Calculated properties

* SiS2 (space group P21/c): PET-OMAD-S+D3(BJ) (machine-learned potential) average volume per atom 21 Å3/atom [experiment: SiS2 (I-42d): volume = 21.34 Å³/atom (diffraction)]
* LiNaSe (space group #216): LDA average volume per atom 21 Å3/atom
* Ti2Rh (space group I4/mcm): PET-MAD-S 1.6 (machine-learned potential) average volume per atom 16 Å3/atom
* In2SbBi (space group #99): LDA average volume per atom 28 Å3/atom
* GeSi2C2 (space group #160), at p = 4.5 GPa: GFN1-xTB (tight binding) average volume per atom 13 Å3/atom
* BiSb3Se2Te4 (space group #160), -4.5% isotropic strain within the (0001) plane: PET-OMat-S+D3(BJ) (machine-learned potential) average volume per atom 29 Å3/atom
* RuMo (space group #221): PBE average volume per atom 15 Å3/atom
* TiW2ZrSi4 (space group #6), -0.75% isotropic strain within the (001) plane: MACE-MPA-0 (machine-learned potential) (remark: doubtful: it relaxed to a cell whose proportions differ from the given one's by over 8%) average volume per atom 15 Å3/atom
* tin carbide (SnC) (space group #225): PET-OMAD-S (machine-learned potential) average volume per atom 13 Å3/atom
* YScO3 (space group #148): r²SCAN average volume per atom 13 Å3/atom
* VRuO4 (space group #65): PET-OMAD-S (machine-learned potential) average volume per atom 10 Å3/atom
* Sn5MgO6 (space group #99), +2.4% isotropic strain within the (001) plane: PBE+D3(BJ) average volume per atom 18 Å3/atom
* CdZn5S6 (space group P3m1): MACE-MPA-0 (machine-learned potential) average volume per atom 21 Å3/atom
* Hf2Ge2SeS (space group #99): PET-OMAD-S (machine-learned potential) average volume per atom 18 Å3/atom
* InScS2Te (space group #44): PBE average volume per atom 34 Å3/atom
* ordered GaP0.6As0.4 (space group #160), -0.75% isotropic strain within the (0001) plane: GFN1-xTB (tight binding) average volume per atom 23 Å3/atom
* Ti2SrPbO6 (space group #99): r²SCAN average volume per atom 12 Å3/atom
* beta-Ta (space group P42/mnm): EAM (force field) average volume per atom 18 Å3/atom [experiment: Ta (P-421m): volume = 18.41 Å³/atom (diffraction)]
* Ni8Mn8Zr6Ge7 (space group #225): PBE average volume per atom 14 Å3/atom
* AlB3N4 (space group #156), +2% isotropic strain within the (11-20) plane: GFN1-xTB (tight binding) average volume per atom 7 Å3/atom
* willemite-II Si3N4 (space group I-43d), -1% biaxial strain in the (111) plane: PBE average volume per atom 10 Å3/atom [experiment: unstrained Si3N4 (P63/m): volume = 10.39 Å³/atom (200 K, diffraction)]
* In2GaSb3 (space group #9): SevenNet-l3i5+D3(BJ) (machine-learned potential) average volume per atom 33 Å3/atom
* AgNaCl2 (space group #166): LAK average volume per atom 22 Å3/atom
* GeSi5 (space group #44): PBE average volume per atom 21 Å3/atom
* fluorite-type purple plague: r²SCAN average volume per atom 18 Å3/atom [experiment: volume = 18.00 Å³/atom (diffraction)]
* AgW (space group #65): PBE average volume per atom 17 Å3/atom
* BAl3As4 (space group #115): PET-OMAD-S (machine-learned potential) average volume per atom 20 Å3/atom
* TiHfPb2O6 (space group #99), +0.75% isotropic strain within the (100) plane: r²SCAN average volume per atom 14 Å3/atom
* B2 nickel monoaluminide (space group #221), at p = 3 GPa: LDA average volume per atom 11 Å3/atom [experiment: NiAl (Pm-3m) at ambient pressure: volume = 11.96 Å³/atom (diffraction)]
* CsCl-type ScMg, -2% uniaxial deformation along [110]: PET-MAD-S 1.6 (machine-learned potential) average volume per atom 23 Å3/atom
* GaSc2N3 (space group #139): PET-OMAD-S (machine-learned potential) average volume per atom 11 Å3/atom
* Ni2Pt (space group #71), -1% uniaxial deformation along [100]: MEAM (force field) average volume per atom 12 Å3/atom